DFT results

Task: estimate the PBEsol result for the (110) surface of zinc telluride (ZnTe) (film 8.6 angstroms in thickness).
Answer: average nearest-neighbour interatomic distance 2.581 Å, vertical distance between the film's topmost and bottommost nuclei 6.871 Å and closest atom–atom distance 2.573 Å

Q: What does MACE-MPA-0 (machine-learned potential) give for a neutral Co vacancy defect in rhombohedral Co-Pd compound CoPd (space group No. 166) (32-atom supercell, Co-rich conditions)?
A: The ΔE$_f$ is 0.98 eV.

Q: What does revPBE give for the (100) surface of monoclinic tin silicide SnSi$_2$ (space group No. 12) (12.3 Å film with H-terminated surfaces)?
A: The ionization energy is 4.39 eV.

Q: What does SCAN give for N substituting for O in rutile GeO2 (space group P42/mnm) (1 in 16)?
A: The theoretical maximum gap around the Fermi energy is 1.615 eV and the theoretical energy gap between occupied and unoccupied states is 1.615 eV.
In the lab, undoped GeO2 (rutile, P42/mnm) shows a band gap of 4.6 eV.

Task: estimate the PBE result for anti-CdI2-type CTa$_2$ (remark: doubtful: it includes the strain energy of another functional's geometry).
Answer: ΔH$_f$ -0.64 eV/atom
In experiments on it, the formation enthalpy is -200 kJ/mol (give or take 0.033, derived from data at 1,740 to 1,900 K, at 298 K, from equilibrium pressures of CO).

Q: What does HSE06 give for the (11-20) surface of trigonal yttrium aluminum nitride YAl$_3$N$_4$ (space group No. 156) (film 4.9 angstroms in thickness)?
A: The theoretical E$_g$ is 2.58 eV.

Q: What does LDA give for a neutral Ge-on-In antisite defect in a sheet of GeIn$_2$Te$_4$ (periodic cell with 28 atoms)?
A: The density of states within about 0.4 eV of the Fermi energy is 0.350 states/eV per atom.

Q: What does PBEsol+U give for a Ga-on-Mn substitution in rutile manganese(II) fluoride (1 in every 8 substituted) (remark: doubtful: the moment doesn't fit the electron count, so bands are partly filled on this k-mesh)?
A: The net spin magnetisation per cell is 4.214 Bohr magnetons and the maximum site-projected spin moment is 4.679 Bohr magnetons.